Calculated properties

| formula | space group | case | method | remark | result | lab value |
|---|---|---|---|---|---|---|
| rhombohedral InAlO3 | R3c | (10-10) in-plane biaxial strain of +0.5% | r2SCAN | - | calculated band-gap energy 2.86 eV | - |
| orthorhombic GaAlN2 | Pmn2_1 | - | SevenNet-l3i5 (machine-learned potential) | - | mean atomic volume 11.2 Å3/atom | - |
| Ba3ZrHf2O9 | P-3m1 | - | r2SCAN | - | minimum optical phonon frequency ω_min at the Γ point (imaginary modes negative) 89.46 cm-1 | - |
| tetragonal LuNbO4 | P-4m2 | at the lattice parameters of ScNbO4 | PBE | doubtful | effective mass of electrons 0.63 m_e | - |
| cubic Rb | Im-3m | - | optB88-vdW | - | mean atomic volume 84.8 Å3/atom | volume = 88.23 Å³/atom (77 K, diffraction) |
| SnAs2Se4 | I-4m2 | - | PBEsol | - | formation energy per atom -0.10 eV/atom | - |
| WZ GaAs | - | - | HSE06 | - | calculated band-gap energy 0.97 eV | GaAs (phase not stated): band gap = 1.43 eV (low-temperature grown) |
| monoclinic Ni2GeSi | Pm | - | PBEsol | doubtful: it includes the strain energy of another functional's geometry | formation energy per atom -0.39 eV/atom | - |
| double perovskite Cs2AgAsCl6 | Fm-3m | - | PBEsol | - | direction-averaged optical dielectric constant 4.862; zero-frequency electronic refractive index (directional average) 2.205; extraordinary minus ordinary refractive index 0.000 | - |
| HfSTe | - | sheet, +2.25% biaxial strain in its plane | PBE | doubtful | ionization potential (IP) 5.61 eV | - |
| orthorhombic Gd2SmPb3Ge2 | Cmcm | - | PBE+U | - | formation energy per atom -0.42 eV/atom | - |
| monoclinic Mg2Cd2Se3Te | Cm | (001) in-plane biaxial strain of +1.2% | PBE+D3(BJ) | - | mean atomic volume 28.8 Å3/atom | - |